rVV10 gives tetragonal Cu2CdSiO4 (space group P4mm) a ΔHf of -0.8 eV per atom. PET-MAD-S 1.6 (machine-learned potential) gives ScGaAl2N4 (space group P2/m) a Voigt–Reuss–Hill shear modulus of 175.3 GPa and a polycrystalline Young's modulus (Hill) of 424.0 GPa. GGA-PBE gives rhombohedral Mg2TiGeO6 (space group R3) (-1% biaxial strain parallel to (0001)) (remark: doubtful: the differences between the cells may be largely numerical noise or rounding) an electron band mass of 1.45 m_0. GGA-PBE predicts that double perovskite Ba2FeWO6 (space group Fm-3m) ((001)-plane biaxial strain: +2%, cell clamped out of plane) has a DOS near EF (about ±0.2 eV) of 0.261 states/eV per atom, a spin polarisation near the Fermi level of -100 % and a largest local spin magnetic moment μ_spin of 3.708 Bohr magnetons. As measured, unstrained Ba2FeWO6 (I4/m) has an ordered moment of 3.49 μB (for Fe, 10 K, neutron powder diffraction). GGA-PBEsol predicts that an ultrathin sheet of SnSeTe (+3.6% in-plane biaxial strain) (remark: doubtful: the gap is so narrow that the bands may be crossed or inverted) has a computed direct gap Eg,dir of 0.524 eV. PET-OMAD-S (machine-learned potential) gives tetragonal yttrium thiophosphate (space group I-4) a cell volume per atom of 22 A^3/atom. In experiments on YPS4 (I41/acd), the volume is 22.47 Å³/atom (diffraction). GGA-PBEsol predicts that rhombohedral ordered Ga0.5Al1.5O3 (space group R-3) (-3% strain applied along the [0001] axis) has an elastic strain energy of 8.160 meV/atom and a longitudinal stress in uniaxial tension (+) or compression (−) of -8.882 GPa. PBE+D3 gives tetragonal Ga2AlP2Sb (space group I-4m2) (remark: doubtful: it includes the strain energy of another functional's geometry) a ΔHf of -0.4 eV per atom. GGA-PBE predicts that monoclinic GeSiN2O (space group Cm) (-0.8% biaxial strain parallel to (100)) has an out-of-plane strain normal to (100) of 0.382 %. GGA-PBE predicts that hcp cobalt metal has a DOS near EF (about ±0.2 eV) of 0.888 states/eV per atom, an average Fermi velocity of 3.621 10⁵ m/s, a spin polarisation near the Fermi level of -66.26 % and a largest local spin magnetic moment μ_spin of 1.683 Bohr magnetons. In the lab, it shows an ordered moment of 1.72 μB (for Co, 0 K, neutron diffraction). GGA-PBE predicts that TiNbO4 (space group I-4m2) (+2.25% shear strain between [100] and [001]) has a net spin moment of 0.1 Bohr magnetons per atom. GGA-PBE predicts that tetragonal tin aluminum tantalum oxide (Sn2AlTaO6) (space group P4/mmm) has a cell volume per atom of 12 A^3/atom. HSE06@PBE predicts that MgHfO3 (space group Pnma) has a computed direct gap Eg,dir of 6.292 eV. PET-MAD-S 1.6 (machine-learned potential) predicts that tetragonal strontium titanium niobium oxide (Sr2TiNbO6) (space group P4/mmm) (+1.6% biaxial strain parallel to (100)) has an elastic strain energy of 6.761 meV/atom and a mean in-plane stress σ∥ (positive = tensile) of 5.197 GPa. GGA-PBE predicts that orthorhombic silver thallium telluride (AgTlTe) (space group Pnma) has a d_max from Ag to its first coordination shell of 3.624 Å. r²SCAN predicts that trigonal Cd3Se2Te (space group P3m1) (+2% biaxial strain parallel to (0001)) has an elastic strain energy of 5.994 meV/atom and a mean in-plane stress σ∥ (positive = tensile) of 1.531 GPa. GGA-PBE predicts that orthorhombic ordered Sn0.25Ge0.75Te (space group Cmmm) has a cell volume per atom of 28 A^3/atom. GGA-PBEsol predicts that trigonal barium strontium ruthenium oxide (Ba3SrRu2O9) (space group P-3m1) has a lattice constant a of 5.805 Å, a c-axis lattice parameter of 7.281 Å, a ρ of 6.611 g/cm^3 and a nearest-neighbor distance averaged over all atoms of 2.141 Å. GGA-PBE predicts that NiTiO3 (space group R3c) has a cell volume per atom of 10 A^3/atom. As measured, NiTiO3 (R-3) has a volume of 10.08 Å³/atom (diffraction). DFT-LDA gives trigonal ordered Ge0.75Si0.25 (space group P3m1) a cell volume per atom of 22 A^3/atom. GGA-PBEsol predicts that an ultrathin sheet of zirconium(IV) telluride (+0.5% uniaxial strain along the shortest lattice vector) has a WF of 4.9 eV. PET-OMat-S (machine-learned potential) gives orthorhombic tungsten zirconium titanium nitride (W2ZrTiN4) (space group Pmm2) a ΔHf of -0.8 eV per atom. r²SCAN+rVV10 gives AuSbBiBr (space group P3m1) (at 2 GPa) a DOS near EF (about ±0.4 eV) of 0.463 states/eV per atom. GGA-PBE predicts that rhombohedral NaH6TeO6F (space group R3) (-2.4% strain applied along the [0001] axis) has a cell volume per atom of 10 A^3/atom. GGA-PBEsol gives monoclinic ordered Zr0.25Ti0.75O2 (space group P2/m) ((100)-plane biaxial strain: +3%, cell clamped out of plane) (remark: doubtful) an electron band mass of 0.99 m_0. TPSS predicts that SnSi4C5 (space group P3m1) has a harmonic average of the effective mass of holes over crystal directions of 0.584 m_0. DFT-LDA gives rhombohedral calcium aluminum hafnium oxide (CaAl2HfO6) (space group R32) (P = 7.5 GPa) a computed band gap of 4.0 eV. DFT-LDA predicts that orthorhombic GaAl2NP2 (space group Imm2) (remark: doubtful: it includes the strain energy of another functional's geometry) has a ΔHf of -0.7 eV per atom. GGA-PBEsol gives rhombohedral Mo-Co compound Mo6Co7 (space group R-3m) a net spin moment of 0.1 Bohr magnetons per atom. DFT-LDA predicts that orthorhombic ditantalum pentoxide (space group Cmmm) ((001)-plane biaxial strain: +1.6%, cell clamped out of plane) (remark: doubtful) has an electron band mass of 0.39 m_0. SCAN gives Sc3Ga2N5 (space group R-3m) (on the lattice of Sc3In2N5) a harmonic average of the effective mass of holes over crystal directions of 0.603 m_0. GLLB-SC gives monoclinic WMo3S6Se2 (space group Cm) (+4.5% biaxial strain parallel to (100)) an electron band mass of 0.57 m_0.